Task: estimate the HSEsol result for rhombohedral GeS(112̄0) in R3m, #160 (7.5 Å film) (remark: doubtful: the cells may differ in a second way, such as a distortion that only some of them made, so their differences needn't come from the stated change).
Answer: computed smallest direct gap 1.398 eV
Experiment gives bulk GeS (Pnma) a smallest direct gap of 1.59 eV (single crystal, 295 K, photoreflectance).

Q: What does PBE0@PBE give for tetragonal SiSe₂ in I4̄2d, #122?
A: The computed smallest direct gap is 4.195 eV.

Task: estimate the PBE result for monoclinic HfZrO₄(001) in P2₁, #4 (15.9 Å film).
Answer: computed smallest direct gap 2.727 eV

Task: estimate the PBEsol result for layered hexagonal AlN in P6₃/mmc, #194.
Answer: computed smallest direct gap 3.417 eV
As measured, AlN (F-43m) has a smallest direct gap of 5.93 eV (film, spectroscopic ellipsometry).